Crystal; Symmetry; System; Theory; Remark; top zone-centre optical mode [cm⁻¹]; observed
orthorhombic Eu2CdBi2; Cmc21; -; PET-OMat-S (machine-learned potential); without LO-TO splitting; 121; -
trigonal magnesium orthotitanate (Mg2TiO4); P-3m1; sheared by +4.5% between the [1-100] and [0001] axes; r2SCAN+D3(BJ)-ATM; without LO-TO splitting; 776; unstrained Mg2TiO4 (alloy, Fd-3m): highest zone-centre phonon = 728 cm⁻¹ (Raman spectroscopy)
Ge5Se4Te; I4/mmm; -; PET-MAD-S 1.6 (machine-learned potential); without LO-TO splitting; 169; -
cubic CdLa3O; Pm-3m; +2% [110] uniaxial strain, lateral dimensions fixed; hybrid DFT (HSE06); without LO-TO splitting; 330; -
CaInAlTe4; P4/nbm; -; DFT (PBEsol); without LO-TO splitting; 321; -
MnFeZn4; P4/mmm; -; HSEsol; "doubtful; without LO-TO splitting"; 234; -
rock-salt zirconium mononitride; Fm-3m; -; DFT (PBEsol); without LO-TO splitting; 501; -
cubic Tl3VSe4; I-43m; -; DFT (PBEsol); without LO-TO splitting; 373; highest zone-centre phonon = 366 cm⁻¹ (at 300 K, by Raman spectroscopy)
triclinic ZnFeP2O7; P1; -; DFT (PBEsol); without LO-TO splitting; 1094; -
trigonal ordered SnS0.5Se0.5Te; P3m1; +2% (0001) biaxial strain; rVV10; "doubtful: it relaxed to a cell whose proportions differ from the given one's by over 8%; without LO-TO splitting"; 215; -
tetragonal Pd10CoNi; I4/mmm; -; DFT (r2SCAN); without LO-TO splitting; 246; -
rhombohedral Ba2Li3Ge; R-3m; same cell size and shape as Ba2Mg3Ge; hybrid DFT (HSE06); without LO-TO splitting; 291; -
rhombohedral ordered In0.5Al0.5P0.5Sb0.5; R3m; same cell size and shape as InAlAsSb; DFT (r2SCAN); without LO-TO splitting; 337; -
cubic Pd7Cd; Fm-3m; uniaxial strain ∥ [110]: +2.4%; DFT (PBEsol); without LO-TO splitting; 229; -
orthorhombic MoWAl; Cmcm; -; DFT (PBEsol); without LO-TO splitting; 353; -
cubic V2Rh; Fd-3m; same cell size and shape as Fe2Rh; DFT (r2SCAN); "doubtful; without LO-TO splitting"; 507; -